Computed values

At the MACE-MPA-0 (machine-learned potential) level, Fe1 S2 Se2 Ti2 (C2/m) shows a formation energy of -1.02 eV/atom. At the AM05 level, the (100) surface of Ga3AsSb2 (I-4m2) (4.2 Å film) (remark: doubtful: it includes the strain energy of another functional's geometry) shows a surface energy of 0.44 J/m2. At the LDA level, Al2 Ga4 S3 Se3 (Cm) shows a volume of 22.4 Å³/atom. According to PBEsol, the (100) face of Ge1 Si1 Sn1 (C2/m) (6.2 Å film, hydrogen-capped) has an electron affinity of 3.82 eV. Experiment gives Nb3Ir (Pm-3n) a volume of 16.89 Å³/atom (diffraction). At the PET-OMat-S (machine-learned potential) level, A15 Nb3Ir shows a volume of 17.3 Å³/atom. According to PBEsol, a Bi substitutional on Cd (site 2 of 2) in Cd2 Mg1 Se4 Zn1 (P1) (1 in 8) (remark: doubtful: the moment doesn't fit the electron count, so bands are partly filled on this k-mesh) has a calculated widest gap near the Fermi level of 1.134 eV and a calculated gap between filled and empty levels of 0.000 eV. According to PBEsol, sodium antimonite (C2/c) has a formation energy of -1.57 eV/atom. At the PBEsol level, a neutral Ni vacancy (site 1 of 2) in Co1 Ni4 Si10 (Immm) (30-atom cell) shows a density of states within about 0.4 eV of the Fermi level of 0.264 states/eV per atom. According to PBE, a neutral O interstitial in Co8Si3Ge (Pm) (24-atom cell) has a density of states within about 0.4 eV of the Fermi level of 0.883 states/eV per atom, a spin polarisation near the Fermi level of -18.26 %, a net spin moment of the cell of 8.435 μB and a largest spin moment on one atom of 0.949 μB. As measured, Pd (fcc, Fm-3m) has a mean surface energy of 2.1 J/m². At the WC level, the (001) face of palladium (21.3 Å film) (remark: doubtful: it includes the strain energy of another functional's geometry) shows a surface energy of 1.89 J/m2. At the PBE level, the (001) face of C1 N2 Nb1 Ti2 (Immm) (9.1 Å film) shows a calculated band gap of 0.00 eV. At the PBEsol level, the (010) surface of Sn2Si2Ge3C (Cm) (5.8 Å film) shows a work function of 4.42 eV. In experiments on CdTe (F-43m), the electron affinity is 4.28 eV (p-type). At the revPBE+D3(BJ) level, the (110) face of cadmium telluride (11.7 Å film) shows an electron affinity of 3.86 eV. At the PBE level, the (10-10) surface of SiC (P63/mmc) (10.0 Å film) shows a mean distance to the nearest neighbour of 2.005 Å, a distance between the film's outermost nuclei of 8.926 Å and a shortest distance between two atoms of 1.970 Å. At the PBEsol level, the (100) surface of CoNiSi4 (P4/nmm) (7.5 Å film) shows a density of states within about 0.2 eV of the Fermi level of 0.408 states/eV per atom. At the PBEsol level, a slab model of the (111) surface of gold (about 7 Å thick, with Fe for the outermost Au) shows a mean distance to the nearest neighbour of 2.691 Å, a height between the outermost atoms of 4.211 Å and a distance from a replaced site to the nearest atom of the rest of the film of 2.691 Å.